Calculated properties

Within binary-encounter-Bethe (BEB) theory on Hartree-Fock orbitals with an ωB97M-V threshold, gaseous Ti(OMe) (name: methoxotitanium) (remark: not checked against measurements; Hartree-Fock's electronic state may differ from DFT's; a ground state's spin is unsure) is found to have a peak value of the total electron ionisation cross-section Q_ion of 8.93 Å² and an electron energy E_max at peak ionization cross section of 70 eV. Intact adsorbed NO on clean Cu(111) surface (areal coverage of 1.14 per square nanometer) was studied in r²SCAN on r²SCAN+rVV10 geometries, where its work function with the adsorbate present equals 5.08 eV. Hf0.5Zr0.5O2 (polar orthorhombic, No. 29) doped with Y and Nb on 12.5% and 12.5% of the cation sites respectively (zero stress, single Hf12Zr12Y4Nb4O64 SQS, homogeneous polarization switching via Pbcm, O ions crossing the cation planes) was studied in DFT (LDA) (remark: not checked against measurements), where its polarization switching barrier equals 129.0 meV per formula unit, its E_reversed − E_initial (dopants fixed in place) equals 0.4 meV per formula unit and its Psp (half the switching charge along c) equals 66.3 μC/cm2. Within PBE0-D3(BJ)//ωB97X-D3(BJ), the gas-phase dissociative electron attachment e⁻ + Mo(NtBu)2Cl → Mo(NtBu)2 + Cl⁻ (remark: not checked against measurements; a ground state's spin is unsure) is found to have an Eth (thermochemical, 0 K) of 1.23 eV. Ti(NMe2)4 adsorbed on Si0.5Ge0.5(100)-(2×1), with one Cl on each dimer atom (coverage 0.82 per nm², reacted: split into TiC6H18N3Cl (with Cl from the surface, unbound) and C2H6N (on Si), 1 Ti-N bond opened) was studied in RPBE-D3//r²SCAN+rVV10 (remark: not checked against measurements; one random arrangement of the alloy; other products may be lower), where its adsorption energy of the reacted state relative to the gas-phase molecule (negative if exothermic) equals -1.34 eV. electron-impact cracking of C2H3F gas to C2H3⁺ + F + 2e⁻ (parent molecule: fluoroethylene) was studied in B2GP-PLYP-D3(BJ)//ωB97X-D3(BJ) (remark: this method's mean absolute error is over its lab check's limit), where its Eth (thermochemical, 0 K) equals 13.83 eV. Within hybrid DFT (HSE06), a Ge dangling bond (backed by two Ge and one O) with added OH near the interface of Al2O3 on Ge(001) (0.8 Å into the Ge from interface 1, the upper (001) face of Ge against Al2O3) (remark: one site in one model; the passivant also bonds to other atoms) is found to have a total spin moment in charge state 0 of 0.00 Bohr magnetons. hexagonal ZrPt3 was studied in DFT (r2SCAN), where its lattice parameter along the a axis equals 5.688 Å and its cell parameter along the c axis equals 9.300 Å. Measurements on it find a = 5.624, c = 9.213 Å (Ni3Ti type (D0_24)). Within hybrid DFT (HSE06), a nitrogen interstitial (N_i) in beta-gallium oxide (C2/m) (charge +1, spin 1, about Cs symmetry, nucleus: O with 4 Ga at 1.89 to 2.10 Å, 2.81 Å from the atom with the most spin, mean of 2 alike) is found to have a ¹⁷O principal hyperfine coupling constant (smallest in magnitude) of -2.62 MHz, an intermediate-magnitude principal value of the ¹⁷O hyperfine tensor of -2.79 MHz, a ¹⁷O HFC principal value Aii (greatest in magnitude) of -9.64 MHz and a core-polarisation term of the isotropic ¹⁷O HFCC of 1.72 MHz. an isolated pair of neutral S and K atoms (lowest electronic state found, relative to the separate atoms) was studied in scalar-relativistic Hartree-Fock (remark: not checked against measurements), where its interatomic potential at 1.6 Å equals 10.05 eV, its interatomic potential at 1.8 Å equals 4.692 eV, its interatomic potential at 2 Å equals 1.572 eV and its interatomic potential at 2.2 Å equals -0.127 eV. O2 on clean Ni(111) (molecular adsorption, coverage 1.20 nm⁻²) was studied in rev-vdW-DF2 (remark: the same calculation in r2SCAN+rVV10 missed its lab check; at best metastable, as a reacted form is lower in r2SCAN+rVV10), where its binding energy to the surface (negative if bound) equals -1.67 eV. Within PBEsol (partly with r²SCAN force constants) + T-matrix and Boltzmann transport, gallium substituting for silicon (Ga_Si) in 3C-silicon carbide (F-43m) (defect charge -1, carrier-phonon scattering not included) (remark: the same calculation in r2SCAN missed its lab check on dopants that give free carriers; the defect's scattering is probably a little low; may not be converged in the phonon mesh) is found to have a lattice thermal conductivity at 300 K for a defect concentration of 1 × 10¹⁷ cm⁻³ of 481 W/m·K, a lattice thermal conductivity κL (300 K, 1e18 defects/cm³) of 466 W/m·K, a κL at 300 K with 1 × 10¹⁹ defects/cm³ of 391 W/m·K, a κL at 300 K with 1 × 10²⁰ defects/cm³ of 234 W/m·K and a phonon heat conductivity for 1 × 10²¹ defects per cubic centimeter at 300 K of 104 W/m·K. Within ωB97M-V/SMD//B3LYP-D4 with 12 explicit outer waters, the aqueous equilibrium [In(SO4)(H2O)5]⁺ + SO4²⁻ ⇌ [In(SO4)2(H2O)4]⁻ + H2O (ligand, in any protonation state: sulfate) (remark: this method missed its lab check; the method's mean absolute error on like measurements is 1.8 log units) is found to have a log₁₀ K_bind (25 °C) of 0.5 and a standard reaction free energy ΔG° at 25 °C of -2.8 kJ mol⁻¹. the gas-phase dissociative ionization e⁻ + AlH(NHMe) → AlH⁺ + NHMe + 2 e⁻ was studied in r²SCAN-D4//ωB97X-D3(BJ) (remark: not checked against measurements), where its Eth (thermochemical, 0 K) equals 10.91 eV. Within HSE06 on r²SCAN geometries, InGaZnO4 (space group R3m) doped with 1.4×10²¹ cm⁻³ Nb on 11.1% of the Zn sites (Ga and Zn on separate crystal planes, periodically arranged neutral dopants, cell fixed to the undoped r2SCAN one, spin-orbit interaction omitted) (remark: not checked against measurements; its carriers are neither clearly free nor bound) is found to have a mean energy of the majority-spin Nb d level in the conduction band (above the valence band edge) of 3.77 eV, a bottom of the majority-spin Nb d level in the conduction band (above the valence band edge) of 3.73 eV, a top of the majority-spin Nb d level in the conduction band (above the valence band edge) of 3.85 eV, a filling of the majority-spin Nb d level in the conduction band of 100 % and a share on Nb of the majority-spin Nb d level in the conduction band of 73 %. Mo2N (I41/amd) was studied in PBEsol on r²SCAN geometries, where its formation enthalpy equals -0.41 eV/atom. Experimentally, it has a formation enthalpy of -81.9 kJ/mol (at 298 K, by combustion calorimetry).